Computed values

| compound | space group | system | method | result | measured |
|---|---|---|---|---|---|
| rhombohedral Hf2CSi | R-3m, rhombohedral | at 2 GPa | DFT-PBE | theoretical electronic band gap 0.0 eV | - |
| ZrOS | P-4m2 | - | DFT-PBEsol | lowest optical phonon frequency at Γ (imaginary shown as negative) 40.81 1/cm; direction-averaged optical dielectric constant 7.338; n_∞ (orientational average) 2.709 | - |
| Rh (rhodium metal) | - | at 10 GPa | WC | cell volume per atom 13 A^3/atom | Rh (Fm-3m) at ambient pressure: volume = 13.75 Å³/atom (diffraction) |
| orthorhombic GeSnO2 | Pma2, orthorhombic | - | HSE06@PBE | theoretical electronic band gap 2.6 eV | - |
| rhombohedral HgB2ZrO6 | R-3, rhombohedral | - | MACE-MPA-0 (machine-learned potential) | K_0 111 GPa | - |
| hexagonal SiSn | P6_3mc, hexagonal | - | DFT-PBEsol | ΔE_f 0.2 eV per atom | - |
| Ge5SiN8 | Pm | at 20 GPa | DFT-PBE | longest Ge bond length in the first coordination shell 1.854 Å; ΔV/V_0 -9.927 % | - |
| tetragonal Si2CGe | P-4m2, tetragonal | +2% strain applied along the [110] axis | DFT (r2SCAN) | lattice constant a 3.512 Å; unit-cell edge length c 9.880 Å; calculated density 3.838 g/cc; mean NN distance 2.116 Å; distance from germanium to the closest atom in its first coordination shell 2.295 Å; longest Ge bond length in the first coordination shell 2.308 Å | - |
| ZrHf3O8 | Immm | - | DFT (r2SCAN) | theoretical electronic band gap 4.3 eV | - |
| trigonal Ta5W5N12 | P321, trigonal | - | MACE-MPA-0 (machine-learned potential) | ΔE_f -0.7 eV per atom | - |
| ZrMn4Al8 | I4/mmm | - | DFT-PBE | ΔE_f -0.4 eV per atom | - |
| tetragonal K2HgO2 | I4/mmm, tetragonal | -0.5% strain applied along the [110] axis | DFT-PBEsol | energy relative to the unstrained structure 0.130 meV per atom; σ (uniaxial, tension positive) -0.239 GPa | - |
| tetragonal Ni5Zn4Ga | P4/m, tetragonal | -3.6% strain applied along the [001] axis | DFT-PBE | electronic density of states near the Fermi level (within about 0.2 eV) 0.446 states/eV per atom; energy relative to the unstrained structure 5.194 meV per atom; σ (uniaxial, tension positive) -4.337 GPa | - |
| monoclinic Fe2CoNiB4 | Pm, monoclinic | - | DFT (LDA) | lattice constant a 3.879 Å; cell parameter along the b axis 3.005 Å; unit-cell edge length c 5.131 Å; calculated density 7.567 g/cc; mean NN distance 1.941 Å; cell angle beta (conventional cell) 90.63 degrees | - |
| orthorhombic La2AuGe3Si3 | Amm2, orthorhombic | - | DFT-PBEsol | lattice constant a 4.168 Å; cell parameter along the b axis 4.053 Å; unit-cell edge length c 22.39 Å; calculated density 6.821 g/cc; mean NN distance 2.579 Å; distance from silicon to the closest atom in its first coordination shell 2.395 Å | - |
| GeSi5 | C2/m | -0.5% uniaxial strain along [001] | GFN1-xTB (tight binding) | cell volume per atom 22 A^3/atom | - |